DFT results

Measurements on ReCr2O6 (P42/mnm) find a volume of 10.22 Å³/atom (diffraction). r2SCAN gives ReCr₂O₆ [#136] an atomic volume of 10 Å³ per atom.
r2SCAN predicts that BaGeP₂ [#122] has an atomic volume of 26 Å³ per atom.
SevenNet-0 (machine-learned potential) predicts that Ca₂ScCuO₆ [#225] has an atomic volume of 12 Å³ per atom.
MACE-MPA-0 (machine-learned potential) gives Ru₂PO₅ [#141] an atomic volume of 12 Å³ per atom.
PBEsol gives BaO [#136] an atomic volume of 26 Å³ per atom.
Measurements on Cs2SiF6 (Fm-3m) find a volume of 19.52 Å³/atom (diffraction). LDA gives Cs₂SiF₆ [#225] an atomic volume of 18 Å³ per atom.
PBEsol predicts that Mg₃SnSTe₂Se [#8] has an atomic volume of 24 Å³ per atom.
PBEsol predicts that MoFeCo3 [P1] (remark: doubtful: it relaxed to a cell whose proportions differ from the given one's by over 8%) has an atomic volume of 11 Å³ per atom.
rev-vdW-DF2 predicts that TeOSe [#11] (remark: doubtful: it relaxed to a cell whose proportions differ from the given one's by over 8%) has an atomic volume of 20 Å³ per atom.
r2SCAN predicts that Sc5CuSe6S2 [R3m] has an atomic volume of 24 Å³ per atom.
r2SCAN-L gives Zn₄SeS₂Te [#82] an atomic volume of 22 Å³ per atom.
r2SCAN gives Ir₃Rh₃Pt [#148] an atomic volume of 14 Å³ per atom.